1. La3Te4 [I-43d], +2% uniaxial strain along [110], other dimensions held: DFT-r2SCAN density of states within about 0.4 eV of the Fermi level 0.820 states/eV per atom, energy relative to the unstrained cell 3.162 meV/atom, uniaxial stress, positive in tension 1.397 GPa
2. trigonal ordered Hf1.5Ti0.5TaN3 [No. 156]: DFT-r2SCAN formation energy -1.68 eV per atom
3. tetragonal RuCo2NiAl4 [No. 123], biaxial ε∥ = +1.2%, (100) plane: DFT-HSE06 magnetic moment 0.21 μB per atom
4. tetragonal Ru2Al3 [No. 139]: SCAN+rVV10 volume 13.3 Å³ per atom
5. monoclinic Pb2LaNbO6 [No. 12]: DFT-PBEsol calculated band gap 1.86 eV
6. orthorhombic PtNi [No. 59]: DFT-PBEsol bulk modulus 251 GPa
7. SrMg2Ta2O8 [R3m]: HSE06+BSE refractive index at 589 nm with excitons 1.957
8. orthorhombic LaPdGaSi [No. 63]: MACE-MPA-0 (machine-learned potential) lowest optical phonon at the zone centre (negative if imaginary) 59.96 cm⁻¹
9. Nb4CoPt3Si4 [Pm]: DFT-r2SCAN mean distance from the Si site to its 9 nearest neighbours 2.575 Å
10. tetragonal TiAu2 [No. 139], biaxial ε∥ = +0.75%, (110) plane: MACE-MPA-0 (machine-learned potential) volume 17.4 Å³ per atom; vs expt.: unstrained TiAu2 (I4/mmm): volume 16.74 Å³/atom (diffraction)
11. rhombohedral CO2 [No. 167], at 1 GPa: HSE06+D3 change in volume -9.611 %
12. tetragonal SrPtGe3 [No. 107], biaxial ε∥ = -1.5%, (001) plane: DFT-r2SCAN calculated band gap 0.00 eV; vs expt.: unstrained SrPtGe3 (BaNiSn3 type, I4mm): band gap 0 eV (a metal, no gap)
13. hexagonal Zr6FeBi2 [No. 189]: rev-vdW-DF2 density of states within about 0.2 eV of the Fermi level 1.031 states/eV per atom
14. η-AuSn4 [No. 68]: DFT-r2SCAN density of states within about 0.2 eV of the Fermi level 0.405 states/eV per atom
15. monoclinic NaGaCl3Br [No. 8], -3.6% uniaxial deformation along [010], cell otherwise fixed: DFT-r2SCAN calculated band gap 4.54 eV
16. Ge5Si7C4 [Pm], at 15 GPa: DFT-r2SCAN density of states within about 0.4 eV of the Fermi level 0.098 states/eV per atom